Simulation summary

Within optB88-vdW, beta-moly disilicide (space group P6222) (remark: without LO-TO splitting) is found to have a top zone-centre optical mode of 396 cm^-1. In the lab, MoSi2 (I4/mmm) shows a highest zone-centre phonon of 440 cm⁻¹ (Raman scattering). Within PBEsol, wurtzite ZnS (space group P63mc) (-1.2% uniaxial strain along [11-20]) is found to have a CBM effective mass of 0.17 m_0. As measured, unstrained ZnS (P63mc) has an electron mass of 0.28 m_e (experimental value quoted from Madelung's 1992 compilation). Co2PtCu4 (space group R3m) (-1.2% isotropic strain within the (0001) plane) was studied in PBEsol, where its a-axis lattice constant equals 2.547 Å, its lattice constant c equals 43.65 Å, its mass density equals 11.52 g/cc, its mean distance to the closest neighbouring atom equals 2.506 Å, its min. Co–1NN distance equals 2.491 Å and its distance from Co to its farthest first-shell neighbor equals 2.613 Å. Within MACE-MPA-0 (machine-learned potential), Pb3C2Ge (space group P3m1) (remark: without LO-TO splitting) is found to have a top zone-centre optical mode of 419 cm^-1. WNbC2 (space group R-3m) was studied in PBEsol, where its volume per atom equals 10.7 Å3/atom. anatase-type zirconium(IV) oxide (space group I41/amd) (-1% isotropic strain within the (110) plane) was studied in PBEsol, where its volume per atom equals 14.1 Å3/atom. Measurements on unstrained ZrO2 (P21/c) find a volume of 11.70 Å³/atom (diffraction). Within MACE-MPA-0+D3(BJ) (machine-learned potential), Ga3ScO6 (space group R32) is found to have a Voigt–Reuss–Hill shear modulus of 81.63 GPa, a Hill Young's modulus E_H of 215.0 GPa, a highest Γ-point phonon frequency of the simulation cell of 691.6 cm^-1, a relative energy vs. R3 ordering of 6.430 meV atom⁻¹, a Poisson's ratio (Voigt–Reuss–Hill average) of 0.317 and a longitudinal wave velocity of the polycrystalline aggregate of 7.340 km/s. Within PET-OMat-S (machine-learned potential), PdNi2 (space group C2/c) (+0.8% biaxial strain in the (010) plane) is found to have a strain energy E_s of 1.616 meV atom⁻¹ and an average in-plane stress (tensile positive) of 2.582 GPa. GaInAsSb (space group P3m1) was studied in r2SCAN, where its volume per atom equals 28.7 Å3/atom. ZnSiN2 (zinc silicon nitride) (space group R3m) was studied in PBE+D3(BJ), where its elastic stiffness constant C13 equals 91.71 GPa, its elastic stiffness constant C33 equals 369.6 GPa and its elastic stiffness constant C44 equals 75.03 GPa. Sn2SiGeO8 (space group P1) (-0.8% isotropic strain within the (010) plane) was studied in PBEsol, where its distance from Ge to its farthest first-shell neighbor equals 1.752 Å and its out-of-plane strain normal to (010) equals 0.633 %. Zr2N (space group P42/mnm) (+3.6% uniaxial strain along [001]) was studied in PBEsol, where its volume per atom equals 16.0 Å3/atom. KScO2 (space group R-3m) (-1.6% isotropic strain within the (0001) plane) was studied in PBE, where its calculated min. direct gap equals 4.167 eV. AlTaO4 (aluminum orthotantalate) (space group C2/c) (under an applied pressure of 3 GPa) was studied in r2SCAN (remark: doubtful: it includes the strain energy of another functional's geometry), where its enthalpy relative to the P-4m2 phase equals -176.4 meV atom⁻¹. TiSi2O6 (space group C222) (under an applied pressure of 12 GPa) was studied in PBE, where its a-axis lattice constant equals 5.015 Å, its lattice parameter b equals 8.925 Å, its lattice constant c equals 5.785 Å, its mass density equals 2.566 g/cc, its mean distance to the closest neighbouring atom equals 1.616 Å and its ⟨d_NN⟩ (Ti site, 4-fold coordination) equals 1.777 Å. Pb2HfSnO6 (space group I4mm) (at the lattice parameters of Pb2HfTiO6) was studied in r2SCAN, where its direction-averaged hole mass m_h (harmonic mean) equals 0.601 m_0. Cd2SeTe (space group R3m) (-3.6% equibiaxial strain in (0001), other strain components zero) was studied in PBEsol, where its mean distance to the closest neighbouring atom equals 2.620 Å, its min. Cd–1NN distance equals 2.577 Å and its distance from Cd to its farthest first-shell neighbor equals 2.748 Å. YScTi2O6 (space group P-3m1) was studied in PBE, where its mass density equals 4.398 g/cc, its mean distance to the closest neighbouring atom equals 2.041 Å, its a-axis lattice constant equals 3.418 Å, its lattice constant c equals 12.15 Å and its ⟨d_NN⟩ (Ti site, 5-fold coordination) equals 1.992 Å. Within PET-MAD-S 1.6+D3(BJ) (machine-learned potential), TaVO5 (space group Pm) is found to have a volume per atom of 12.3 Å3/atom. In the lab, TaVO5 (Pnma) shows a volume of 16.19 Å³/atom (diffraction). A two-dimensional structure of Ga2BiSb3Te9 was studied in revTPSS (remark: doubtful), where its CBM depth below vacuum equals 4.73 eV. PdNi3 (space group Cmmm) was studied in EAM (force field), where its B_0 equals 156 GPa. Sr2HfSnO6 (space group P4/m) (-1% isotropic strain within the (001) plane) was studied in LDA, where its calculated min. direct gap equals 4.148 eV. Within PBEsol, LiPtInGa (space group F-43m) (remark: without LO-TO splitting) is found to have a top zone-centre optical mode of 330 cm^-1. Within PBEsol, W3Ge2Si4 (space group C2/m) (remark: doubtful) is found to have a density of states within about 0.2 eV of the Fermi energy of 0.128 states/eV per atom.